{"compound": "Si₃P₄", "space_group": "P6₃/m, hexagonal", "method": "DFT-PBE", "average volume per atom [Å3/atom]": 21.8}
{"compound": "Ge", "space_group": "Ia3̄, cubic", "system": "under 1 GPa pressure", "method": "DFT-PBEsol", "average volume per atom [Å3/atom]": 20.7, "experiment": "Ge (Fd-3m) at ambient pressure: volume 22.64 Å³/atom (298 K, diffraction)"}
{"compound": "strontium lanthanum nickel oxide Sr₂LaNi₃O₇", "space_group": "Pmm2, orthorhombic", "method": "PBE+U", "average volume per atom [Å3/atom]": 13.6}
{"compound": "Sn₃GeSi₂", "space_group": "P3m1, trigonal", "system": "-1% isotropic strain within the (101̄0) plane", "method": "GFN1-xTB (tight binding)", "average volume per atom [Å3/atom]": 27.4}
{"compound": "beta-Si₃N₄", "space_group": "P6₃/m, hexagonal", "system": "-2.4% isotropic strain within the (101̄0) plane", "method": "RPBE", "average volume per atom [Å3/atom]": 10.4, "experiment": "unstrained Si3N4 (P63/m): volume 10.42 Å³/atom (diffraction)"}
{"compound": "ordered Al₀.₂₅Ga₀.₇₅P", "space_group": "P4̄3m, cubic", "system": "+2.4% isotropic strain within the (001) plane", "method": "DFT-PBE", "average volume per atom [Å3/atom]": 21.7}
{"compound": "ordered ZnS₀.₈₇₅Se₀.₁₂₅", "space_group": "P3m1, trigonal", "system": "uniaxially strained by +3% along [0001]", "method": "PET-OMAD-S (machine-learned potential)", "average volume per atom [Å3/atom]": 19.9}
{"compound": "ordered ZnS₀.₅Se₀.₅", "space_group": "P3m1, trigonal", "method": "PET-OMat-S (machine-learned potential)", "average volume per atom [Å3/atom]": 21.9}
{"compound": "CdZnS2", "space_group": "P3m1", "system": "-1% biaxial strain in the (0001) plane", "method": "WC", "average volume per atom [Å3/atom]": 21.5}
{"compound": "In6Ga6TeS2Se9", "space_group": "P31m", "system": "+3.6% biaxial strain in the (0001) plane", "method": "PET-MAD-S 1.6+D3(BJ) (machine-learned potential)", "average volume per atom [Å3/atom]": 28.3}
{"compound": "Pb3Ge3WO12", "space_group": "R3", "system": "+1% biaxial strain in the (0001) plane", "method": "DFT-PBEsol", "average volume per atom [Å3/atom]": 17.3}
{"compound": "SbAl₃N₂P₂", "space_group": "Pm, monoclinic", "system": "under 20 GPa pressure", "method": "DFT-PBEsol", "average volume per atom [Å3/atom]": 12.6}
{"compound": "VTiSi2", "space_group": "Pmmm", "method": "MACE-MPA-0 (machine-learned potential)", "average volume per atom [Å3/atom]": 13.6}
{"compound": "SbSeI", "space_group": "Pnma, orthorhombic", "system": "-2.4% isotropic strain within the (100) plane", "method": "PET-OMAD-S+D3(BJ) (machine-learned potential)", "average volume per atom [Å3/atom]": 27.3, "experiment": "unstrained SbSeI (Pnma): volume 31.15 Å³/atom (diffraction)"}
{"compound": "In₃AsSb₂", "space_group": "Imm2, orthorhombic", "system": "uniaxially strained by -1.5% along [100]", "method": "MACE-MPA-0 (machine-learned potential)", "average volume per atom [Å3/atom]": 33.7}
{"compound": "BaAlGeH", "space_group": "P3m1", "system": "-1.5% uniaxial strain along [0001]", "method": "CHGNet 0.3.0 (machine-learned potential)", "average volume per atom [Å3/atom]": 21.8, "experiment": "unstrained BaAlGeH (P3m1): volume 21.32 Å³/atom (300 K, diffraction)"}
{"compound": "titanium tantalum aluminum carbide Ti₃Ta₃Al₂C₄", "space_group": "P3m1, trigonal", "method": "DFT-PBE", "average volume per atom [Å3/atom]": 13.1}
{"compound": "intermetallic TaMn₂", "space_group": "P6₃/mmc, hexagonal", "system": "+1.6% isotropic strain within the (0001) plane", "method": "DFT-PBEsol", "average volume per atom [Å3/atom]": 12.9, "experiment": "unstrained TaMn2 (P63/mmc): volume 13.26 Å³/atom (diffraction)"}
{"compound": "Zn₂SnSiO₆", "space_group": "R3, rhombohedral", "method": "PET-MAD-S 1.6 (machine-learned potential)", "average volume per atom [Å3/atom]": 9.8}
{"compound": "lead mercury selenide PbHgSe₂", "space_group": "Cm, monoclinic", "method": "DFT (LDA)", "average volume per atom [Å3/atom]": 26.9}
{"compound": "tin lead sulfide SnPb₂S₃", "space_group": "Immm, orthorhombic", "method": "DFT-PBE", "average volume per atom [Å3/atom]": 26.5}
{"compound": "intermetallic FePt₂Ni₄", "space_group": "R3̄m, rhombohedral", "system": "-2.4% isotropic strain within the (0001) plane", "method": "PET-OMat-S (machine-learned potential)", "average volume per atom [Å3/atom]": 12.0}
{"compound": "intermetallic Ag₂Ga₃", "space_group": "P3̄m1, trigonal", "method": "DFT-PBEsol", "average volume per atom [Å3/atom]": 18.3}
{"compound": "Cd3MnO4", "space_group": "Pm-3m", "system": "-3% uniaxial strain along [001]", "method": "DFT-PBEsol", "average volume per atom [Å3/atom]": 12.4}
{"compound": "AgLiTa2O6", "space_group": "Cmmm", "method": "MACE-MPA-0+D3(BJ) (machine-learned potential)", "average volume per atom [Å3/atom]": 12.0}
{"compound": "L12 LaPb₃", "space_group": "Pm3̄m, cubic", "system": "-2% isotropic strain within the (001) plane", "method": "r2SCAN+SOC", "average volume per atom [Å3/atom]": 29.8, "experiment": "unstrained LaPb3 (Pm-3m): volume 30.16 Å³/atom (diffraction)"}
{"compound": "lanthanum manganese oxide LaMnO₃", "space_group": "Pm3̄m, cubic", "method": "MACE-MPA-0 (machine-learned potential)", "average volume per atom [Å3/atom]": 12.3, "experiment": "LaMnO3 (Pnma): volume 12.12 Å³/atom (diffraction)"}
{"compound": "rhenium boride ReB₄", "space_group": "Immm, orthorhombic", "system": "+1.5% isotropic strain within the (010) plane", "method": "DFT-PBE", "average volume per atom [Å3/atom]": 8.6}
{"compound": "Ti2C", "space_group": "Fd-3m", "system": "-0.8% biaxial strain in the (110) plane", "method": "PET-MAD-S 1.6 (machine-learned potential)", "average volume per atom [Å3/atom]": 13.1}
{"compound": "barium titanium ruthenium oxide Ba₂TiRuO₆", "space_group": "P4/mmm, tetragonal", "method": "DFT-PBE", "average volume per atom [Å3/atom]": 13.1}
{"compound": "zinc-blende NbN", "space_group": "F4̄3m, cubic", "method": "DFT-PBE", "average volume per atom [Å3/atom]": 13.5, "experiment": "NbN (Fm-3m): volume 10.50 Å³/atom (diffraction)"}
{"compound": "SrMnO3", "space_group": "C2221", "system": "+3% biaxial strain in the (001) plane", "method": "DFT-PBEsol", "remark": "not the ground state", "average volume per atom [Å3/atom]": 12.1, "experiment": "unstrained SrMnO3 (P63/mmc): volume 11.64 Å³/atom (diffraction)"}